Calculated properties

AlGaO3 in Cm by vdW-DF2 => volume 10.9 Å³/atom
delta2-MoN by DFT (PBEsol) (remark: without LO-TO splitting) => highest zone-center phonon frequency 589 cm-1
MnFe4Pt2Ni3 in P4mm by DFT (PBE) => net magnetic moment 1.72 μB/atom
24R-SiC in R3m, -3% biaxial strain in the (0001) plane by DFT (PBEsol) => hole mass (harmonic mean over directions) 0.741 m_e, energy relative to the unstrained cell 37.14 meV/atom, mean in-plane stress, positive in tension -20.17 GPa; vs experiment: SiC (6H, P63mc): hole mass 1 m_e (p-type, Hall measurements)
HfGeN2 in P4/mmm by MS2 (remark: doubtful: it includes the strain energy of another functional's geometry) => formation energy -0.54 eV/atom
ordered Sn0.5Ge0.5O2 in Cmmm, -0.8% uniaxial strain along [100] by PET-MAD-S 1.6+D3(BJ) (machine-learned potential) => lowest optical phonon at the zone centre (negative if imaginary) 129.3 cm⁻¹
Ga3PAs2 in Imm2 by DFT-LDA => volume 21.3 Å³/atom
Zn2SSe in Cm, -0.5% biaxial strain in the (100) plane by r2SCAN meta-GGA => computed smallest direct gap 2.267 eV
Bi2S3, ultrathin sheet by r2SCAN meta-GGA => mean in-plane Young's modulus of the sheet 34.06 N/m
CrI2 in P2_1, +3% biaxial strain in the (010) plane by r²SCAN+D3(BJ) => lattice constant a 4.026 Å, lattice constant b 13.32 Å, lattice constant c 4.362 Å, density 4.880 g/cm³, mean distance to the nearest neighbour 2.763 Å, shortest distance from I to its first shell of neighbours 2.763 Å; vs experiment: unstrained CrI2 (phase not stated): density 5.2 g/cm³
Ti2La3N3O4 in Immm by HSE03 => computed band gap 1.71 eV
beta′-ZnAg in Pm-3m, +2% biaxial strain in the (001) plane, other dimensions held by DFT (PBE) => density of states within about 0.2 eV of the Fermi level 0.256 states/eV per atom, mean Fermi velocity 13.92 10⁵ m/s, energy relative to the unstrained cell 6.169 meV/atom, mean in-plane stress, positive in tension 3.477 GPa
NdSH in P4/nmm by SevenNet-0 (machine-learned potential) => volume 17.4 Å³/atom
Ta2HfMgO8 in C2 by SevenNet-l3i5 (machine-learned potential) => lowest optical phonon at the zone centre (negative if imaginary) 71.66 cm⁻¹
MoNbO5 in Amm2, at 8 GPa by DFT (PBE) => volume 13.2 Å³/atom
NbAlO4 in P-4m2, at 10 GPa by GLLB-SC (remark: doubtful) => mean electron effective mass 1.04 m_e
ordered GaP0.75As0.25 in Amm2, at 1.5 GPa by r2SCAN meta-GGA => volume 20.5 Å³/atom
PbGeI6 in P312 by DFT-LDA => density of states within about 0.2 eV of the Fermi level 0.832 states/eV per atom
fcc Pd by WC => density of states within about 0.2 eV of the Fermi level 2.111 states/eV per atom, mean Fermi velocity 2.897 10⁵ m/s
hexagonal GaN by DFT (PBEsol) => volume 11.3 Å³/atom; vs experiment: volume 11.52 Å³/atom (diffraction)
CoFe3B4 in Pm, -3% uniaxial strain along [010] by DFT (PBE) => net magnetic moment 0.44 μB/atom
VSe2, sheet, +0.8% biaxial strain in its plane by SevenNet-0 (machine-learned potential) (remark: not the ground state) => energy relative to the unstrained cell 0.569 meV/atom, mean in-plane stress, positive in tension 0.351 N/m
GaP in R-3m, -0.75% biaxial strain in the (0001) plane by DFT (PBEsol) => strain normal to the (0001) plane 0.246 %
Al8P3As5 in Cm, Cm order with 46% unlike pairs by r2SCAN meta-GGA => computed smallest direct gap 1.884 eV